First-principles data

formula  space group  system  theory  calculated electronic band gap [eV]  lab value
tetragonal InTlTe₂  -  at 4.5 GPa  r²SCAN  0.25  InTlTe2 (I4/mcm) at ambient pressure: band gap = 0.86 eV (indirect)
V₃Se  Pm-3n, cubic  -  HSE03  0.00  -
Ca₆STeSe₄  C2/m, monoclinic  -  HSE  2.83  -
ZrMgN₂  I4₁/amd, tetragonal  -  DD-r2SCANH  1.77  -
β-GaSe  P63/mmc  at 0.5 GPa  HSE06+D3(BJ)  1.89  GaSe (P63/mmc) at ambient pressure: band gap = 2.01 eV (295 K, photoluminescence peak)
TaGaP  P4/nmm  on the lattice of TaSiP  HSE03  0.00  -
Al₇As₅Sb₂  R3m, rhombohedral  at 1.5 GPa  HSE  1.11  -
Ga₃Co₄Ge  P4/mmm, tetragonal  +0.5% uniaxial strain along [110]  HSE  0.00  -
Zn₃Mg₂S₄Se  I-4m2, tetragonal  -  vdW-DF-cx  2.53  -
smithsonite (ZnCO₃)  R-3c, rhombohedral  -2% biaxial strain in the (11-20) plane  PBE0  6.58  -
La₂MgGeO₆  R-3, rhombohedral  -  HSE  5.99  -
W₂ZrTiSi₂  I4mm, tetragonal  -  HSE  0.00  -
TiZr₃P₂Te₄  Pm, monoclinic  -  sX-LDA  0.00  -
Fr2Li2Hg2Te3Se  C2  -  r2SCAN+D3(BJ)  1.02  -
Mg2HfO4  C2/m  -1.5% biaxial strain in the (100) plane  HSE  5.62  -
HgCdSr₄As₄  Cm, monoclinic  -0.5% biaxial strain in the (001) plane  DD-RSH-CAM+SOC  0.89  -